Simulation summary

Q: What does r²SCAN+rVV10 give for WSTe (space group P3m1)?
A: The calculated VBM–CBM gap is 0.0 eV.

Q: What does WC give for wurtzite zinc monosulfide (started as wurtzite)?
A: The calculated VBM–CBM gap is 2.1 eV.
Experiment gives it a band gap of 3.91 eV (2H, 2 K, gap at Gamma).

Task: estimate the PBE+D3(BJ) result for zirconium(IV) telluride (space group P3̄m1) (+0.5% biaxial strain in the (0001) plane).
Answer: calculated VBM–CBM gap 0.0 eV

Q: What does r2SCAN give for PbSi5N8 (space group R-3m)?
A: The calculated VBM–CBM gap is 1.4 eV.

Q: What does PBEsol give for cubic perovskite barium metatitanate (+3% biaxial strain in the (001) plane, other dimensions held)?
A: The calculated VBM–CBM gap is 1.5 eV.
In experiments on unstrained BaTiO3 (Pm-3m), the band gap is 3.41 eV (thermal gap from high-temperature equilibrium conductivity (above 600 C), conductivity minimum vs PO2).

Task: estimate the HSE06@PBE result for Ru4Ge3C (space group R3) (remark: doubtful: the step to a band edge, which was taken from another method's bands, may not hold here).
Answer: calculated VBM–CBM gap 0.4 eV

Task: estimate the GW (G0W0@PBEsol) result for zirconium(IV) silicate (space group Cmmm).
Answer: calculated VBM–CBM gap 3.3 eV
Experimentally, ZrSiO4 (I41/amd) has a band gap of 7.1 eV (estimate from synchrotron-excited luminescence spectra).

Task: estimate the GW (G0W0@PBEsol) result for MgZnO2 (space group P-6m2) (+0.8% uniaxial strain along [0001]).
Answer: calculated VBM–CBM gap 3.0 eV
As measured, Mg0.5Zn0.5O (alloy) has a band gap of 4.5 eV (film, metastable solid solution).

Q: What does LDA give for SnPtS₄ (space group P2/m) (+2% biaxial strain in the (100) plane, other dimensions held)?
A: The calculated VBM–CBM gap is 0.6 eV.

Task: estimate the r2SCAN result for W3CrO12 (space group Pmm2) (on the lattice of W3MoO12) (remark: doubtful).
Answer: calculated VBM–CBM gap 0.0 eV

Task: estimate the HSE06@PBE result for BaMoS4 (space group I41/a) (-1% uniaxial strain along [001]).
Answer: calculated VBM–CBM gap 2.0 eV

Task: estimate the HSE06@PBE result for ordered Ga₀.₆₂₅Al₀.₃₇₅Se₀.₇₅S₀.₂₅ (space group P3m1) (+2% biaxial strain in the (0001) plane).
Answer: calculated VBM–CBM gap 1.3 eV

Task: estimate the PBE result for Li₇BiO₆ (space group R3).
Answer: calculated VBM–CBM gap 2.2 eV

Q: What does LAK give for ordered Sn₀.₂₅Si₀.₂₅Ge₀.₅ (space group Fmm2) (+2% biaxial strain in the (001) plane)?
A: The calculated VBM–CBM gap is 0.0 eV.

Task: estimate the GLLB-SC result for NaLiSe (space group F4̄3m) (-2.25% biaxial strain in the (001) plane).
Answer: calculated VBM–CBM gap 5.1 eV

Task: estimate the PBE0 result for GeHfO₃ (space group Amm2) (at 9 GPa).
Answer: calculated VBM–CBM gap 4.2 eV

Task: estimate the WC result for TiGeSi (space group Fdd2) (at 4.5 GPa).
Answer: calculated VBM–CBM gap 0.0 eV

Task: estimate the SCAN result for Sc3GaO6 (space group R3).
Answer: calculated VBM–CBM gap 4.9 eV

Q: What does revPBE give for a sheet of GeCrTe₃ (+3.6% biaxial strain in its plane)?
A: The calculated VBM–CBM gap is 0.8 eV.

Task: estimate the r²SCAN+rVV10 result for Ba₂TiSnO₆ (space group Fm3̄m).
Answer: calculated VBM–CBM gap 3.4 eV

Task: estimate the LDA result for a sheet of Ta₂PdS₆ (+0.8% biaxial strain in its plane).
Answer: calculated VBM–CBM gap 0.0 eV

Q: What does HSE06@PBE give for Mg₂AsI (space group R3m) (+3% biaxial strain in the (0001) plane, other dimensions held)?
A: The calculated VBM–CBM gap is 1.4 eV.

Task: estimate the PBE0@PBE result for ordered AuCl₀.₅Br₀.₅ (space group I4₁md) (-2.4% biaxial strain in the (001) plane).
Answer: calculated VBM–CBM gap 3.6 eV

Task: estimate the HSE06 result for ordered W₀.₅Mo₀.₅SSe (space group P6̄m2) (+3% biaxial strain in the (0001) plane).
Answer: calculated VBM–CBM gap 0.3 eV
Experimentally, W0.5Mo0.5SSe (alloy, P63/mmc) has an optical gap of 1.74 eV (nanostructure, UV-Vis absorbance).